Computed values

When ordered Sc0.5Ga0.5N [#129] is calculated with r2SCAN, the theoretical band gap is 0.83 eV. We ran PBEsol on Al4As3In2P3 [#156] and found that its volume per atom is 23.2 Å³ per atom. We ran PBEsol on GaPTe2 [#166] and found that its lowest zone-center optical phonon frequency (negative if imaginary) is -112.0 cm⁻¹, its reflectivity R(λ = 589 nm) is 83.64 %, its refractive index at 589 nm is 1.996, its 589 nm extinction coefficient is 6.311, its refractive index at 193 nm is 1.535 and its 193 nm extinction coefficient is 1.977. We ran HSE06+BSE on CdI4LiNa [#10] and found that its BSE refractive index at 589 nm is 2.238. When Ge4Si3Zr [#160] is calculated with PBEsol (remark: without LO-TO splitting), the ω_max(Γ) is 383 cm⁻¹. When Ba3MgGe2 [Pn-3m] is calculated with r2SCAN, the volume per atom is 39.1 Å³ per atom. We ran r2SCAN on Ir2LaNb2 [#69] and found that its lattice parameter a is 6.341 Å, its cell parameter along the b axis is 6.354 Å, its cell length c is 10.56 Å, its mass per unit volume is 11.07 g/cm³, its average distance from each atom to its closest neighbor is 2.757 Å and its average nearest-neighbor distance around Nb (CN = 4) is 2.584 Å. We ran r2SCAN on tellurium [#152] (+1% uniaxial strain along [0001]) and found that its volume per atom is 36.3 Å³ per atom. Experimentally, unstrained Te (P3121) has a volume of 33.99 Å³/atom (diffraction). We ran r2SCAN on Cd2HfO4 [C2/m] (+1.5% biaxial strain in the (001) plane) (remark: without LO-TO splitting) and found that its ω_max(Γ) is 677 cm⁻¹. When AgCo4Nb [#216] (on the lattice of NbAgCu4) is calculated with WC, the N(E) within ~0.2 eV of EF is 1.474 states/eV per atom, the spin polarisation in the vicinity of the Fermi level is -60.38 % and the max. atomic spin moment ms is 1.152 μB. When BaFNaS [#129] (+3.6% uniaxial strain along [001], other dimensions held) is calculated with PBEsol, the strain energy per atom is 5.307 meV atom⁻¹ and the uniaxial stress (+ tensile, − compressive) is 2.138 GPa. We ran PBEsol on yttrium oxyorthogermanate [#36] (+1% biaxial strain in the (001) plane) and found that its static dielectric constant ε0 is 14.6.